Crystal  Space group  Case  Theory  Remark  Result  measured
NbIrCoCu  F-43m  -  WC  -  density of states within about 0.2 eV of the Fermi level 0.361 states/eV per atom; mean Fermi velocity 3.159 10⁵ m/s  -
Na2SrBe2F8  R-3m  -  HSE  -  volume 12 Å³ per atom  -
MgLa3O  Pmmm  -  GGA-PBEsol  -  bulk modulus 47 GPa  -
Ti5Co4Al  P4/mmm  -  r²SCAN  doubtful: it relaxed to a cell whose proportions differ from the given one's by over 8%  energy of formation -0.4 eV per atom  -
BaZnPb2  I4/mmm  +1% uniaxial strain along [110]  r2SCAN-L  -  density of states within about 0.2 eV of the Fermi level 0.505 states/eV per atom  -
Cu2WSe5  C2/m  -  r²SCAN  -  energy of formation -0.1 eV per atom  -
ScTiPd6  P4/mmm  +2% biaxial strain in the (001) plane, other dimensions held  r²SCAN  -  mean distance to the nearest neighbour 2.781 Å; shortest distance from Ti to its first shell of neighbours 2.762 Å; longest distance from Ti to its first shell of neighbours 2.840 Å  -
Y4SnPTe2  P2/m  P2/m order with 46% unlike pairs  HSE  -  calculated band gap 0.0 eV  -
CoPt4Cu3  I4/mmm  -  GGA-PBEsol  -  net moment 0.0 μB per atom  -
Cs4IrS4  C2/m  +3% uniaxial strain along [100], other dimensions held  HSE  not the ground state  net moment 0.3 μB per atom  -
TaV5  P-3m1  -  GGA-PBEsol  -  density of states within about 0.2 eV of the Fermi level 1.620 states/eV per atom  -
AuSn  Pm-3m  -  WC  -  energy of formation -0.1 eV per atom  AuSn (hexagonal, P63/mmc): formation enthalpy = -30.5 kJ/mol (298 K)
Zr5Cu3  P4/mmm  -  GGA-PBEsol  -  energy of formation -0.1 eV per atom  -
As2SO2  C2  -  rev-vdW-DF2  -  volume 19 Å³ per atom  -
Cs2SeS2  Cmc21  -3% uniaxial strain along [001], other dimensions held  GGA-PBEsol  -  mean electron mass 0.55 electron masses  -
Pu3Si2  P4/mbm  -  PBEsol+SOC  -  density of states within about 0.2 eV of the Fermi level 3.323 states/eV per atom; largest spin moment on one atom 4.755 μB; largest orbital moment on one atom, in size 2.467 μB  -
SrCaFeH6  F-43m  -  SCAN  -  energy of formation -0.6 eV per atom  -
rock-salt TaC  -  -3.6% biaxial strain in the (111) plane  GGA-PBEsol  -  volume 10 Å³ per atom  unstrained TaC (Fm-3m): volume = 11.04 Å³/atom (diffraction)
In5AlP3Sb3  P3m1  -  AM05  -  volume 29 Å³ per atom  -
Ta3HfO8  P2/c  -  GGA-PBEsol  -  energy of formation -2.7 eV per atom  -
CoNi5  Cmmm  -  MACE-MPA-0 (machine-learned potential)  without LO-TO splitting  top optical phonon 263 cm⁻¹  -
Y2OsNiGe4  Amm2  -  vdW-DF2  -  volume 21 Å³ per atom  -
FeCoPt4  P21/m  -  BEEF-vdW  doubtful: it includes the strain energy of another functional's geometry  energy of formation -0.1 eV per atom  -
Al5N2P2Sb  I-4m2  -  GGA-PBEsol  -  energy of formation -0.5 eV per atom  -